GGA-PBEsol run on ordered AlAs0.75P0.25 (P-43m) finished: volume = 22.3 Å³ per atom
GGA-PBE run on Heusler LiAg2In finished: lattice constant a = 6.636 Å [measured: a = 6.57 Å (290 K, X-ray powder diffraction)]
PET-OMAD-S (machine-learned potential) run on (10-10) Al2InGa3Sb6 surface (P31m), d_slab = 13.1 Å finished: surface energy = 0.50 J/m²
SCAN run on (1 1 1) cubic K2PtBr6 surface, d_slab = 5.8 Å finished: electron affinity = 4.64 eV
DFT-LDA run on ZrMoN2 (P-6m2), neutral interstitial oxygen atom (O(i)), pure-element reservoirs, 32-atom supercell (remark: doubtful: it includes the strain energy of another functional's geometry) finished: formation energy = -1.81 eV
r²SCAN run on (0 0 1) rock-salt LuBi surface (Fm-3m), d_slab = 12.3 Å (remark: doubtful: it includes the strain energy of another functional's geometry) finished: surface energy = 0.50 J/m²
MACE-MPA-0 (machine-learned potential) run on AlIn3Ga2As6 (P1) finished: formation energy = -0.30 eV per atom
GGA-PBE run on sulvanite-type Cu3TaSe4, neutral selenium vacancy (V(Se)), 32-atom host supercell finished: mean outward shift of the defect site's first shell of neighbours = -0.190 Å, largest shift of a host atom = 0.303 Å
GGA-PBEsol run on GeSiO4 (P-421m), (100) surface, 6.5 Å film finished: electron affinity = 5.60 eV
HSE06@PBE run on (1 1 0) ordered Mg0.5Cd0.5Te surface (I-42d), d_slab = 4.6 Å finished: electron affinity = 2.99 eV
PBE+rVV10L run on LaB12 (Fm-3m), (001) surface, 11.4 Å film finished: work function = 4.85 eV
SevenNet-0 (machine-learned potential) run on YScN2 (P-1), neutral nitrogen vacancy (V(N)) (next to 2 Sc and 4 Y), pure-element reservoirs, 24-atom supercell finished: formation energy = 3.77 eV
rev-vdW-DF2 run on Hf2TiS6 (C2/m) finished: volume = 20.9 Å³ per atom
GGA-PBE run on GeBi2Te4, nanosheet (remark: doubtful) finished: electron affinity = 4.29 eV
GGA-PBE run on In6Sb2AsP3 (P31m) finished: longitudinal speed of sound in a polycrystal = 3.959 km/s, transverse speed of sound in a polycrystal = 2.171 km/s, elastic Debye temperature = 231.6 K
GGA-PBEsol run on (10-11) TiO2 surface (P6222), d_slab = 7.8 Å finished: electron affinity = 4.45 eV [measured: TiO2 (rutile, P42/mnm): electron affinity = 3.9 eV (approximate)]